Computed values

BeHg3S2Te2 [R3m], on the lattice of BeCd3S2Te2 by DFT-PBEsol => lowest optical phonon frequency at Γ (imaginary shown as negative) 12.16 cm^-1
Na3AgAu2F6 [C2/m] by GW (G0W0@PBEsol) => theoretical electronic band gap 3.47 eV
ordered In0.5Al0.5Se [C2/c] by rev-vdW-DF2 => enthalpy of formation -0.73 eV/atom
ordered Sc0.5Al0.5N [P4/mmm], +0.8% biaxial strain in the (001) plane by PET-MAD-S 1.6 (machine-learned potential) (remark: without LO-TO splitting) => maximum zone-center phonon frequency (no LO-TO splitting) 654 cm^-1
InGa5B2P8 [R3m] by DFT (LDA) (remark: doubtful: it includes the strain energy of another functional's geometry) => enthalpy of formation -0.19 eV/atom
YZrAl4 [F-43m] by DFT-r2SCAN => lowest optical phonon frequency at Γ (imaginary shown as negative) 160.8 cm^-1
Cs2K3NaH4F2 [C2], +1.5% biaxial strain in the (001) plane by DFT-r2SCAN => longest Na–neighbour distance in the first coordination sphere 2.485 Å, out-of-plane strain normal to (001) -1.425 %
Ti4Nb4SeS3 [I4mm] by r2SCAN+SOC (remark: doubtful: it includes the strain energy of another functional's geometry) => enthalpy of formation -0.99 eV/atom
SrPd2In [R-3m] by r2SCAN+SOC => average volume per atom 24.0 Å³/atom
RuC4O4 [Ibam] by r2SCAN+rVV10 (remark: without LO-TO splitting) => maximum zone-center phonon frequency (no LO-TO splitting) 2178 cm^-1
YCoSi [P4/nmm] by DFT-PBEsol => transverse sound velocity v_t of the polycrystalline aggregate 3.065 km/s, θ_D from the mean sound velocity 396.2 K
In3P2Sb [P3m1], on the lattice of In3P2As by DFT-HSE06 => theoretical electronic band gap 0.27 eV
zincblende zinc selenide by DFT-HSE06 => theoretical electronic band gap 2.44 eV [experimental value: band gap 2.82 eV]
Li5BiF8 [C2/m] by DFT-HSE06 => theoretical electronic band gap 6.20 eV
Mg3BeP2O [P4/mmm] by AM05 => average volume per atom 17.0 Å³/atom
TaNbNi2Ga2 [P-4m2] by DFT-PBEsol => ω_max(Γ) of the simulation cell 281.7 cm^-1, ΔH_mix relative to TaNiGa (F-43m) and NbNiGa (F-43m) -0.298 meV per atom
high-pressure clinoenstatite (MgSiO3) [C2/c], at 8 GPa by optPBE-vdW => lowest optical phonon frequency at Γ (imaginary shown as negative) 168.3 cm^-1
CaLaAu2 [Fm-3m] by WC => enthalpy of formation -0.82 eV/atom
Nb3AlCN [P-3m1] by SCAN+rVV10 => DOS within ~0.4 eV of E_F 0.414 states/eV per atom
Ir5Rh [P4/mmm] by PBEsol+DMFT => largest long-lived d-shell local moment in the paramagnetic state 0.092 Bohr magnetons, largest instantaneous d-shell magnetic moment 1.290 Bohr magnetons, quasiparticle mass renormalization 1.036
Mg3ZnSe3Te [Pm] by DFT-PBEsol => ε(0) 8.3
FeNi2Te4 [C2/m], at 10 GPa by DFT-r2SCAN => longest Te–neighbour distance in the first coordination sphere 2.628 Å, ΔV/V_0 -8.799 %
Ga6Se5S [P3m1], at 6 GPa by rVV10 => lowest optical phonon frequency at Γ (imaginary shown as negative) 29.15 cm^-1
Hf4CN3 [Pmmm] by DFT-PBEsol => DOS within ~0.2 eV of E_F 0.285 states/eV per atom, G_VRH 185.0 GPa, Young's modulus E in the Hill approximation 455.6 GPa, Poisson's ratio from the Hill-averaged bulk and shear moduli 0.231, longitudinal wave velocity of the polycrystalline aggregate 6.190 km/s, transverse sound velocity v_t of the polycrystalline aggregate 3.661 km/s
ordered Mg0.8Zn0.2S [R3m] by SevenNet-l3i5+D3(BJ) (machine-learned potential) => stiffness matrix element C44 16.71 GPa, Poisson's ratio from the Hill-averaged bulk and shear moduli 0.357, longitudinal wave velocity of the polycrystalline aggregate 6.030 km/s, transverse sound velocity v_t of the polycrystalline aggregate 2.840 km/s, θ_D from the mean sound velocity 341.0 K
AuSn2Bi3 [Cc] by DFT-HSE06 => average volume per atom 37.0 Å³/atom
MgHgSe2 [Pmn21] by DFT-r2SCAN => average volume per atom 25.7 Å³/atom
BaSi2 [P6/mmm], +0.5% uniaxial strain along [11-20] by BEEF-vdW (remark: without LO-TO splitting) => maximum zone-center phonon frequency (no LO-TO splitting) 415 cm^-1 [experimental value: BaSi2 (orthorhombic, Pnma): highest zone-centre phonon 486 cm⁻¹ (film, Raman microscopy)]
Zr2VB4 [Immm] by SOGGA => average volume per atom 10.7 Å³/atom
MoIrGe [F-43m], on the lattice of TiIrGe by LDA (VWN) => DOS within ~0.2 eV of E_F 0.802 states/eV per atom, average Fermi velocity 3.485 10⁵ m/s
arsenopyrite-type FeAsTe, -3% uniaxial strain along [010] by HISS => average volume per atom 17.2 Å³/atom
ordered Ga0.5Al0.5N [R-3m] by DFT-r2SCAN => average volume per atom 8.8 Å³/atom